| formula | symmetry | system | theory | result | experiment |
|---|---|---|---|---|---|
| monoclinic C₆H₆N₂O₄S | Cc | - | r2SCAN+D4 | volume 10.0 Å3/atom | volume 10.65 Å³/atom (291 K, diffraction) |
| Tl2CdZnF6 | Fm-3m | - | HLE16 | computed VBM–CBM gap 5.75 eV | - |
| Ba2CuAgSb2 | P-6m2 | +1% uniaxial strain along [11-20] | r²SCAN | elastic strain energy 0.762 meV per atom; uniaxial stress σ (positive in tension) 0.848 GPa | - |
| monoclinic Pt1 Se4 Ti1 | P2/m | - | r2SCAN+D3(BJ) | average nearest-neighbor distance at the 3-coordinate Se site 2.543 angstrom | - |
| orthorhombic Na2 Se3 Si1 | Cmc2₁ | biaxial ε∥ = -1%, (001) plane | GGA-PBEsol | conduction-band effective mass 0.29 mₑ | - |
| 1T'-TaTe₂ | - | 3 GPa | BEEF-vdW | near-Fermi-level density of states (DOS, window half-width ≈ 0.2 eV) 0.365 states/eV per atom | - |
| orthorhombic Ga1 In3 S2 Te2 | F222 | - | MACE-MPA-0 (machine-learned potential) | wavenumber of the lowest-lying optical phonon at the Brillouin zone centre (negative if imaginary) -62.05 1/cm | - |
| rhombohedral Bi8 Se3 | R3̄m | - | HSE | computed VBM–CBM gap 0.00 eV | - |
| monoclinic C1 N1 Ti2 | C2/m | - | r²SCAN | volume 9.8 Å3/atom | - |
| tetragonal Li2 O1 | P4₂/mnm | - | r2SCAN+rVV10 | computed lowest direct band-gap energy E_dir 4.145 eV | - |
| cubic Ca1 La2 O4 | Fd3̄m | in the CaLu₂O₄ lattice | r²SCAN | average nearest-neighbor distance 2.188 angstrom; average nearest-neighbor distance at the 6-coordinate La site 2.312 angstrom | - |
| hexagonal Se2 Sn1 Ta1 | P6₃/mmc | - | LDA | near-Fermi-level density of states (DOS, window half-width ≈ 0.2 eV) 0.393 states/eV per atom | - |
| monoclinic As1 K3 P2 | C2/c | +1.6% [100] uniaxial strain, lateral dimensions fixed | optPBE-vdW | elastic strain energy 0.697 meV per atom; uniaxial stress σ (positive in tension) 0.439 GPa | - |
| hexagonal In2 Ir1 Mg4 Ni1 | P6̄m2 | - | r²SCAN | elastic stiffness coefficient c33 120.4 GPa; elastic stiffness coefficient c44 26.09 GPa; polycrystalline Poisson's ratio ν (Hill average) 0.331; vL (polycrystal) 4.417 km s⁻¹; speed of sound (shear waves, polycrystal) 2.218 km s⁻¹; elastic Debye temperature θD 278.1 K | - |
| HgCoC4N4Se4 | I-4 | +1.6% biaxial strain in the (001) plane, other dimensions held | HISS | conduction-band effective mass 4.41 mₑ | - |
| orthorhombic Br4 In1 Na2 Tl1 | Imma | - | r²SCAN | computed VBM–CBM gap 2.63 eV | - |